Calculated properties

Compound; Symmetry; Case; measured; Functional; Relative weight of the Wigner coherence term in κ_lat at room temperature (BTE with an ML interatomic potential) [%]; Four-phonon scattering fraction for heat-carrying phonons at room temperature (BTE, MLIP) [%]; Cutoff MFP giving half of the total lattice thermal conductivity at room temperature by the BTE with a machine-learned force field [nm]; a-axis lattice thermal conductivity at room temperature (BTE, machine-learned potential) [W/m·K]; bb component of the lattice thermal conductivity tensor at room temperature (BTE with MLIP force constants) [W/m·K]; Lattice thermal conductivity κL in the c direction at room temperature from the phonon BTE with a machine learning interatomic potential [W/m·K]
strontium aluminum oxide Sr2Al6O11; No. 58; temperature: 300; -; Boltzmann equation in PET-MAD, on a structure that the potential relaxed and DFT didn't; 29.23; 6.5; 9.1; 3.50; 2.40; 3.10
ZnGa2O4; Fd-3m; temperature: 300, grain: 20; thermal conductivity = 19.46 W/(m K) (polycrystal, 295 K), thermal conductivity = 22.1 W/(m K) (spinel, single crystal, 298 K); Boltzmann equation in PET-MAD, on a structure that the potential relaxed and DFT didn't; 3.67; 3.4; 115.4; 21.23; 21.23; 21.23